First-principles data

rhombohedral Cu2EuNi (space group R3m, rhombohedral) by PBEsol => formation enthalpy -0.11 eV per atom
tetragonal AgBiSe2 (space group P-421m, tetragonal) by HSE06 => theoretical energy gap 0.95 eV [lab value: AgBiSe2 (P-3m1): band gap 0.6 eV (at an unstated temperature)]
tetragonal Co5NbNiTa (space group P4/mmm, tetragonal) by HSE06 => DOS near E_F (about ±0.2 eV) 0.427 states/eV per atom
rhombohedral As4Ga4HgS (space group R3m, rhombohedral), (10-10) in-plane biaxial strain of -1.2% by HSE06 => mean atomic volume 23.0 Å3/atom